DFT results

When O5 Ta2 (Pmmn, orthorhombic) (under uniaxial strain of +3% in the [010] direction) is calculated with PET-OMAD-S (machine-learned potential), the atomic volume is 14 Å3/atom. Measurements on unstrained O5 Ta2 (Pmmm) find a volume of 12.73 Å³/atom (diffraction).

We ran DFT-LDA on In3 Rh2 (P-3m1, trigonal) and found that its atomic volume is 18 Å3/atom.

We ran r2SCAN meta-GGA on Lu2B (Fm-3m) and found that its atomic volume is 20 Å3/atom.

When S2 Se1 Y2 (C2/c, monoclinic) is calculated with GGA-PBEsol, the atomic volume is 26 Å3/atom.

When Al2 In1 P2 Sb1 (Imm2, orthorhombic) is calculated with GGA-PBEsol (remark: doubtful: the gap is so narrow that the bands may be inverted), the reciprocal of the direction-averaged inverse hole effective mass is 0.391 m₀.

We ran HSE06 hybrid DFT on B1 Ba2 Ga1 K2 O6 (Cm, monoclinic) and found that its theoretical band gap Eg is 4.0 eV.

We ran DFT-LDA on Cl4 Hg1 Ti2 (C2/m, monoclinic) (at a pressure of 1 GPa) and found that its frequency of the lowest Γ-point optical mode (negative values denote imaginary frequencies) is 22.36 1/cm.

When Ag2 Br6 Th1 (P-31m, trigonal) is calculated with r2SCAN+D3(BJ) (remark: doubtful), the reciprocal of the direction-averaged inverse hole effective mass is 1.313 m₀.

We ran r2SCAN+D3(BJ) on S1 Te1 W1 (R3m, rhombohedral) ((0001) biaxial strain, ε = -1.5%) and found that its atomic volume is 21 Å3/atom.

We ran GGA-PBEsol on WIrGe (F-43m) (remark: without LO-TO splitting) and found that its highest-frequency Γ mode without LO–TO splitting is 217 1/cm.

We ran HSE06 hybrid DFT on Ag1 In1 La1 Mg1 (F-43m, cubic) and found that its theoretical band gap Eg is 0.0 eV.

When Pb1 Te3 Zn2 (Imm2, orthorhombic) is calculated with GGA-PBEsol, the formation energy from the elements is -0.3 eV per atom.